First-principles data

Within r2SCAN, Sc3HgO [Pm-3m] is found to have a volume per atom of 17.0 A^3/atom.
In the lab, CdTe (F-43m) shows a volume of 34.01 Å³/atom (diffraction). Within r2SCAN, sphalerite-type CdTe is found to have a volume per atom of 35.2 A^3/atom.
Within r2SCAN+rVV10, Th3Pd4 [R-3] is found to have a volume per atom of 22.4 A^3/atom.
Hf2TiC2 [C2/m] was studied in r2SCAN, where its volume per atom equals 14.0 A^3/atom.
VAu4 [No. 87] was studied in r2SCAN, where its volume per atom equals 17.1 A^3/atom.
ordered Cd0.2Zn0.8Se [No. 119] was studied in HSE06+D3, where its volume per atom equals 23.2 A^3/atom.
NbBe8Sn3Si4As16 [I-4] was studied in r2SCAN, where its volume per atom equals 20.5 A^3/atom.
In the lab, Y2C (R-3m) shows a volume of 22.71 Å³/atom (diffraction). Within rev-vdW-DF2, Y2C electride is found to have a volume per atom of 22.5 A^3/atom.
Hf2TiN [P63/mmc] was studied in r2SCAN, where its volume per atom equals 16.2 A^3/atom.
Within r2SCAN+rVV10, ZnMoB4C16N16 [No. 164] is found to have a volume per atom of 14.7 A^3/atom.
As measured, MnSb (P63/mmc) has a volume of 21.42 Å³/atom (diffraction). NiAs-type MnSb [P63/mmc] was studied in r2SCAN, where its volume per atom equals 21.7 A^3/atom.
Within r2SCAN+rVV10, Rb2TcBr4Cl2 [No. 139] is found to have a volume per atom of 29.8 A^3/atom.
Within r2SCAN+rVV10, Ba6Bi13Se26 [No. 6] is found to have a volume per atom of 30.2 A^3/atom.
Cu18Sc17TiO36 [No. 164] was studied in r2SCANh, where its volume per atom equals 12.6 A^3/atom.
Ba24Sc23GaO60 [No. 6] was studied in r2SCAN, where its volume per atom equals 15.6 A^3/atom.
Mn3Co4Al [No. 139] was studied in r2SCAN, where its volume per atom equals 11.4 A^3/atom.
Within r2SCAN+rVV10, As16S17 [No. 1] is found to have a volume per atom of 25.9 A^3/atom.
Measurements on BaSi2O5 (Pnma) find a volume of 15.05 Å³/atom (diffraction). Within r2SCAN, BaSi2O5 [Pnma] (no spin) is found to have a volume per atom of 15.1 A^3/atom.
Within rev-vdW-DF2, NaTbSe2 [No. 141] is found to have a volume per atom of 25.0 A^3/atom.
In2V2O7 [No. 12] was studied in r2SCANh, where its volume per atom equals 13.2 A^3/atom.
HfNb2Mo [No. 71] was studied in r2SCAN, where its volume per atom equals 18.2 A^3/atom.
Experiment gives BaCaGa4O8 (Imm2) a volume of 14.01 Å³/atom (293 K, diffraction). BaCaGa4O8 [No. 44] was studied in HSE06, where its volume per atom equals 14.0 A^3/atom.
Within r2SCAN, Th2Cu2Sn [No. 127] is found to have a volume per atom of 22.8 A^3/atom.
LaYNi10 [Pmmm] was studied in r2SCAN, where its volume per atom equals 13.6 A^3/atom.
K2MgTe2 [No. 72] was studied in r2SCAN, where its volume per atom equals 37.9 A^3/atom.
Within r2SCAN+U, BaTa2V2O11 [No. 166] is found to have a volume per atom of 15.7 A^3/atom.
MgTa2N3 [P63/mcm] was studied in r2SCANh, where its volume per atom equals 10.2 A^3/atom.
Within HSE06+D3, ordered CdTe0.5Se0.5 [No. 115] is found to have a volume per atom of 30.5 A^3/atom.
Within r2SCAN+rVV10, FeIrSb4C6O6F26 [P1] is found to have a volume per atom of 15.0 A^3/atom.
As measured, In2S3 (R-3c) has a volume of 21.83 Å³/atom (diffraction). ε-In2S3 was studied in r2SCAN+rVV10, where its volume per atom equals 22.1 A^3/atom.
Within r2SCAN, MoAg8Ge7Si8P24 [No. 8] is found to have a volume per atom of 20.1 A^3/atom.
Within r2SCAN+U, HfV2O6 [No. 136] is found to have a volume per atom of 10.7 A^3/atom.